DFT results

crystal	space group	system	method	remark	result	measured
In₄PAs₂Sb	P4̄2m	-	PBE0-1/3	-	calculated widest band gap in the vicinity of the Fermi level 1.313 eV; calculated HOMO-LUMO energy gap ΔE_HL 1.313 eV	-
gallium aluminum phosphide Ga₄Al₃P₇	Imm2	neutral missing Al atom (site 2 of 2), calculated in a cell of 28 atoms	LC-ωPBE	doubtful: the moment doesn't fit the electron count, so bands are partly filled on this k-mesh	calculated widest band gap in the vicinity of the Fermi level 0.815 eV; calculated HOMO-LUMO energy gap ΔE_HL 0.000 eV; total spin magnetic moment of the cell 2 μB; maximum local spin moment 0.496 μB	-
Sr4BiTe2Br	I4/mmm	neutral Br vacancy, 32-atom cell	HSE06	-	calculated widest band gap in the vicinity of the Fermi level 0.574 eV; calculated HOMO-LUMO energy gap ΔE_HL 0.574 eV; total spin magnetic moment of the cell 1 μB; maximum local spin moment 0.030 μB	-
fergusonite YNbO4	C2/c	Sr substituting for Nb, 1 in 4	r2SCAN	-	calculated widest band gap in the vicinity of the Fermi level 2.414 eV; calculated HOMO-LUMO energy gap ΔE_HL 0.000 eV	undoped YNbO4 (monoclinic fergusonite, C2/c): band gap = 4.55 eV (powder, UV-vis diffuse reflectance)